First-principles data

- La₃Te₄ (space group I-43d, no. 220): HSE06 ΔE_f -1.8 eV per atom
- Nd₁₀OSe₁₄ (space group I4₁/acd, no. 142): BEEF-vdW ΔE_f -2.0 eV per atom
- Bi4GeTe7 (space group P-3m1): LAK ΔE_f -0.1 eV per atom; vs experimental value: formation enthalpy = -231.7 kJ/mol, or -0.2001 eV/atom (298 K, EMF)
- 1T-SnSe₂ (space group P-3m1, no. 164): r2SCAN+D3 ΔE_f -0.4 eV per atom; vs experimental value: formation enthalpy = -125 kJ/mol, or -0.432 eV/atom (298 K)
- Rb₂In₂(Te₄O₁₀)(TeO₃)₂ (space group P-1, no. 2): r2SCAN, corrected for spin-orbit coupling ΔE_f -1.4 eV per atom
- alpha-CoI2 (space group P-3m1): RPBE (remark: it relaxed far from the starting structure) ΔE_f 0.0 eV per atom; vs experimental value: formation enthalpy = -88.7 kJ/mol (298 K)
- YRh₂ (space group Fd-3m, no. 227): RPBE ΔE_f -0.7 eV per atom; vs experimental value: formation enthalpy = -196 kJ/mol, or -0.678 eV per atom (by direct-synthesis calorimetry)
- TiFe (space group Pm-3m): PET-OMat (a learned potential that was trained on PBE), at its own relaxed structure and not DFT's ΔE_f -0.4 eV per atom; vs experimental value: formation enthalpy = -45 kJ/mol (at 298 K, by solution calorimetry)
- MnSO4 (space group Cmcm): PBE+D3 (remark: D3 may have made this false) ΔE_f -1.5 eV per atom; vs experimental value: formation enthalpy = -1065.2 kJ/mol (orthorhombic)
- CdI2-type MgI₂ (space group P-3m1, no. 164): PBE ΔE_f -1.1 eV per atom; vs experimental value: formation enthalpy = -1.23 eV/atom
- Mn5Si3-type Y₅Si₃: r2SCAN0 ΔE_f -0.8 eV per atom
- ilmenite-type MgTiO₃: r2SCAN+D4 ΔE_f -3.3 eV per atom; vs experimental value: formation enthalpy = -1572.6 kJ/mol (trigonal, 298 K)
- η-AuSn4 (space group Ccce): PBE ΔE_f -0.1 eV per atom; vs experimental value: AuSn4 (η, PtSn4 type, Aea2): formation enthalpy = -39.5 kJ/mol
- FeGa₃ (space group P4₂/mnm, no. 136): PBEsol ΔE_f -0.3 eV per atom; vs experimental value: formation enthalpy = -99.2 kJ/mol, or -0.257 eV/atom (powder, 298 K, direct synthesis calorimetry)
- LiCrGe₂O₆ pyroxene: PBE+U ΔE_f -2.1 eV per atom
- Pb₄(BO₃)₂(SO₄) (space group P2₁/c, no. 14): revPBE+D3 (remark: D3 may have made this false) ΔE_f -1.6 eV per atom
- PtPb (space group P63/mmc): r²SCAN ΔE_f -0.3 eV per atom; vs experimental value: formation enthalpy = -69 kJ/mol (give or take 0.034, by direct synthesis calorimetry)
- demicheleite-(I) (BiSI): optB86b-vdW ΔE_f -0.5 eV per atom; vs experimental value: formation enthalpy = -120 kJ/mol (at 298 K, by electromotive force measurements)
- ScCu2 (space group I4/mmm): PBE+D3 ΔE_f -0.3 eV per atom
- rock-salt LaSb (space group Fm-3m): PBEsol ΔE_f -1.3 eV per atom; vs experimental value: formation enthalpy = -261.1 kJ/mol (300 K, direct-reaction isoperibol calorimetry)
- defect chalcopyrite HgIn₂Se₄: rVV10 ΔE_f -0.4 eV per atom
- V2GeC (space group P63/mmc): BEEF-vdW ΔE_f -0.5 eV per atom
- CsCl-type TlBr (space group Pm-3m): OFR2 ΔE_f -0.9 eV per atom; vs experimental value: formation enthalpy = -173 kJ/mol (CsCl type)
- alpha-BeCl₂: MS2 ΔE_f -1.5 eV per atom; vs experimental value: formation enthalpy = -494 kJ/mol (SiS2 type)
- Mo₂S₃ (space group P2₁/m, no. 11): optB88-vdW ΔE_f -0.8 eV per atom; vs experimental value: formation enthalpy = -387 kJ/mol (298 K)
- NbSe₃ (space group P2₁/m, no. 11): rev-vdW-DF2 ΔE_f -0.7 eV per atom
- willemite (Zn₂SiO₄): B3LYP ΔE_f -2.3 eV per atom; vs experimental value: formation enthalpy = -1636.7 kJ/mol (298 K)
- LuNiSi3 (space group Cmmm): revPBE+D3 ΔE_f -0.8 eV per atom
- tetragonal CsO₂: rVV10 ΔE_f -1.0 eV per atom; vs experimental value: formation enthalpy = -286.2 kJ/mol, or -0.9888 eV/atom (single crystal, 298 K)
- Ba2YInSe5 (space group Cmc21): rVV10 ΔE_f -1.7 eV per atom
- SnF₄ (space group I4/mmm, no. 139): PBE ΔE_f -2.4 eV per atom; vs experimental value: formation enthalpy = -1188 kJ/mol, or -2.463 eV/atom (298.15 K)
- cubic Laves phase ScCo₂: B3LYP ΔE_f -0.3 eV per atom; vs experimental value: formation enthalpy = -97.49 kJ/mol (powder, direct synthesis calorimetry)